First-principles data

In experiments on unstrained LaAlO3 (perovskite, R-3c), the band gap is 5.6 eV. Calculations on rhombohedral LAO in R-3c (+2.4% uniaxial strain along [1-100], other dimensions held) with r2SCAN yield a calculated E_gap of 4.21 eV.
Calculations on As2In6PSb3 in C2/m with HISS yield a calculated E_gap of 0.00 eV.
With evGW0@r²SCAN, we obtain for Zn2GeSiN4 in I-42m (-3% uniaxial strain along [001]) a calculated E_gap of 3.62 eV.
Calculations on cristobalite-type NOP in I2_12_12_1 (+1.6% uniaxial strain along [100], other dimensions held) with r2SCAN yield a calculated E_gap of 5.84 eV.
With HSE06, we obtain for Ta2ZrC3 in P4/nmm a calculated E_gap of 0.00 eV.
Calculations on HfSSe in C2/m with HSE06 yield a calculated E_gap of 1.21 eV.
Calculations on IrKSe2 in R3m with HSE06 yield a calculated E_gap of 1.93 eV.
Calculations on CaGa2O7P2 in R32 (on the lattice of CaGa2As2O7) with PBEsol yield a calculated E_gap of 3.10 eV.
In experiments on Ga0.4Al0.6N (alloy, P63mc), the band gap is 5.0 eV (film, 10 K, band-edge photoluminescence peak). With evGW0@r²SCAN, we obtain for ordered Ga0.4Al0.6N in R3m (-3.6% biaxial strain in the (0001) plane, other dimensions held) a calculated E_gap of 4.26 eV.
Calculations on Li2AgAsS4 in I-42m with r2SCAN yield a calculated E_gap of 1.73 eV.
With GW (G0W0@HSE06), we obtain for orthorhombic LaYO3 in Pnma a calculated E_gap of 6.97 eV.
Measurements on SiP (Cmc21) at ambient pressure find a band gap of 1.71 eV. Calculations on SiP (silicon phosphide) in R-3m (at 3 GPa) with HSE06+D3(BJ) (remark: doubtful: the gap is so narrow that the bands may be crossed or inverted) yield a calculated E_gap of 0.09 eV.
With LDA, we obtain for Ge2Ti2VZr in P-4m2 (-1.5% biaxial strain in the (001) plane, other dimensions held) a calculated E_gap of 0.00 eV.
With vdW-DF3-opt1, we obtain for AsGa2O8Ta in Cmmm a calculated E_gap of 1.08 eV.
Calculations on GaCl in Cmcm (-0.8% uniaxial strain along [001]) with HSE06+D3(BJ) (remark: doubtful: it relaxed to a cell whose proportions differ from the given one's by over 8%) yield a calculated E_gap of 1.46 eV.
With MS-PBEl, we obtain for Cu3Ti in Fm-3m (on the lattice of VCu3) a calculated E_gap of 0.00 eV.
With HSE06, we obtain for ordered Sn0.1Ge0.3Si0.6 in Imm2 (+3% biaxial strain in the (100) plane, other dimensions held) a calculated E_gap of 0.56 eV.
Experimentally, HgS (P3221) has a band gap of 2.0 eV (red form). Calculations on cinnabar (mercury sulfide) in P3_221 with rev-vdW-DF2 yield a calculated E_gap of 1.15 eV.
Calculations on CCrFe2Ga in P4/mmm with HSE06 yield a calculated E_gap of 0.00 eV.
Calculations on NbNi3 in P6_3/mmc with OFR2 yield a calculated E_gap of 0.00 eV.
When FeSi (P213) is measured, the band gap is 0.04 eV (approximate value, correlation-induced gap). With GW (G0W0@PBEsol), we obtain for CsCl-type iron monosilicide a calculated E_gap of 0.00 eV.
With PBEsol, we obtain for Li2Te in P63/mmc a calculated E_gap of 1.93 eV.
In the lab, unstrained GaN (P63mc) shows a band gap of 3.45 eV (298 K, direct). With HSE06, we obtain for GaN (gallium nitride) in R3m (+1.6% biaxial strain in the (0001) plane, other dimensions held) a calculated E_gap of 2.80 eV.
In the lab, unstrained LaGaO3 (Pnma) shows a band gap of 4.4 eV. Calculations on orthorhombic LaGaO3 in Pnma (+1.5% biaxial strain in the (001) plane) with HISS yield a calculated E_gap of 6.32 eV.
Calculations on As4GeMg2Sn in I-4 with HSE06 yield a calculated E_gap of 1.40 eV.
Calculations on PtS3Se3Ti2 in P3m1 (on the lattice of Sn2PtS3Se3) with HISS yield a calculated E_gap of 1.05 eV.
Calculations on InBAl3N5 in R3m with HSE06 yield a calculated E_gap of 2.28 eV.
Experimentally, HfO2 (monoclinic, P21/c) has a band gap of 5.8 eV. With DD-RSH-CAM, we obtain for orthorhombic-I hafnia a calculated E_gap of 7.02 eV.
Calculations on O8Rb2Se2Sr in R-3m with AM05 yield a calculated E_gap of 4.18 eV.
Calculations on Mg3Pd4Ta in P4/mmm (on the lattice of Mg3HfPd4) with HSEsol yield a calculated E_gap of 0.00 eV.
With r²SCAN+SOC, we obtain for Ir2MoTi3 in Cmmm (-1% biaxial strain in the (001) plane) a calculated E_gap of 0.00 eV.
Calculations on ZnTaNO2 in I4/mcm with BLYP yield a calculated E_gap of 0.00 eV.